DFT results

r2SCAN+DMFT at 600 K with a fixed double counting, paramagnetic run on Mg4Sc5Ti3S16 (R-3m), double counting: fixed, bands: r2scan, kelvin: 600 finished: paramagnet's gap by DMFT = 0.0 eV, paramagnet's largest lasting local moment along one axis by DMFT = 0.85 μB, largest instantaneous local moment along one axis by DMFT = 1.50 μB
DFT-r2SCAN run on InVMo2Se6 (P3m1) finished: density = 6.21 g/cm³, energy above competing phases = 99 meV/atom, cohesive energy = 4.05 eV/atom, states at Fermi level = 0.20 per eV per atom
r2SCAN+rVV10 run on PtRh2Se5 (P-1) finished: formation energy = -0.47 eV/atom
r2SCAN+U run on AgFe4F14 (C2/c) finished: bulk modulus = 22 GPa
DFT-r2SCAN run on Pd13As2 (P-1) finished: shear modulus = 31 GPa, Young's modulus = 87 GPa
r2SCAN+rVV10 run on MgCN2 (I-42d) finished: volume = 13.5 Å³/atom
DFT-r2SCAN run on Ta3V5Ru16ZnSi7 (I-4m2) finished: shear modulus = 140 GPa, Young's modulus = 357 GPa
r2SCAN+rVV10 run on Ag3Sn2Te5 (R-3m) finished: shear modulus = 21 GPa, Young's modulus = 56 GPa
r2SCAN+rVV10 run on CdOI2 (R3m) finished: formation energy = -0.47 eV/atom
PET-MAD, harmonic, on a structure that the potential relaxed and DFT didn't run on Mo4Ir5Ge (Pmc21) finished: lowest optical phonon at Γ (negative if imaginary) by a learned potential = -6 cm⁻¹, highest phonon at Γ without the LO shift by a learned potential = 283 cm⁻¹, lowest phonon among the waves that double the cell (negative if imaginary) by a learned potential = -7 cm⁻¹, most imaginary phonon (negative, or 0 if there is none) by a learned potential = -7 cm⁻¹, top of the phonon spectrum by a learned potential = 283 cm⁻¹
r2SCAN+rVV10 run on Mn3Se2S (P-3m1) finished: net magnetic moment = 0.00 μB/atom
DFT-HSE06 run on CuFeO2 (I4_1/a) finished: net magnetic moment = 0.00 μB/atom; vs observed: CuFeO2 (delafossite, rhombohedral, R-3m): saturation moment per atom = 1.25 μB (powder, in a saturating field, 8 K, pulsed-field magnetization)
DFT-HSE06 run on TlCuF3 (I4/mcm) finished: theoretical least direct gap = 3.75 eV
DFT-r2SCAN run on CaLa3Fe2Ti2P2N6 (P4mm) finished: formation energy = -1.40 eV/atom
DFT-r2SCAN run on MnV5N3 (Cm) finished: density = 6.25 g/cm³, energy above competing phases = 75 meV/atom, cohesive energy = 5.51 eV/atom, states at Fermi level = 0.54 per eV per atom
DFT-HSE06 run on Fe3GaO6 (P-1) finished: theoretical band gap = 3.59 eV
r2SCAN+U run on Mg7Mn2V3O12 (P-1) finished: formation energy = -2.63 eV/atom
DFT-r2SCAN run on antiperovskite Mn3ZnN(111) surface finished: surface energy = 1.69 J/m2
DFT-r2SCAN run on W9Si (P4/mmm) finished: formation energy = -0.05 eV/atom
r2SCAN+U with independent particles and HSE06's gap, at long wavelengths run on SrBiCdFeO6 (P2_1), gap: HSE06, wavelength: 589, thickness: 500 finished: long-wave refractive index by independent particles = 2.35, long-wave birefringence by independent particles = 0.056
DFT-r2SCAN run on Mo3Fe2 (P4/m) finished: volume = 14.3 Å³/atom
DFT-r2SCAN run on WNiRu (P2_1/m) finished: formation energy = -0.01 eV/atom
r2SCAN+U run on Mg2MnVO4 (R-3m) finished: largest atomic moment = 4.24 μB, magnetisation = 0.00 T, lead of parallel spins over the best other order = -134 meV per magnetic atom
r2SCAN+rVV10 run on Be3Sb2P4 (R3m) finished: density = 3.80 g/cm³, energy above competing phases = 251 meV/atom, cohesive energy = 3.53 eV/atom, states at Fermi level = 0.03 per eV per atom
r2SCAN+rVV10 run on ε-Ni3N finished: formation energy = 0.00 eV/atom
DFT-r2SCAN run on ScAlSiO5 (Pna21) finished: theoretical band gap = 5.00 eV
DFT-r2SCAN run on MnPd2Zn3 (P4/mmm) finished: formation energy = -0.41 eV/atom
r2SCAN+U run on CuFeSc2O6 (Pbam) finished: largest atomic moment = 4.03 μB, magnetisation = 0.00 T, lead of parallel spins over the best other order = -7 meV per magnetic atom
DFT-r2SCAN run on Sr2YSnN3 (I-42m) finished: density = 5.19 g/cm³, energy above competing phases = 125 meV/atom, cohesive energy = 4.56 eV/atom
r2SCAN+rVV10 run on Cs3SbTe4(310) surface (I-43m) (remark: perhaps lowered by a distortion) finished: surface energy = 0.26 J/m2
r2SCAN+rVV10 run on SbS2F6 (P2_1/c) finished: formation energy = -1.92 eV/atom
PBEsol+DMFT at 600 K with J = 0.32 eV and a fixed double counting run on VNi2Sn2 (P2_1/c), j: 0.32, double counting: fixed, bands: pbesol, kelvin: 600 finished: magnetic ions' share of the states at the poorer edge of the gap by DMFT, taken as 0 if there is no gap or a wide band sets it = 0.00 %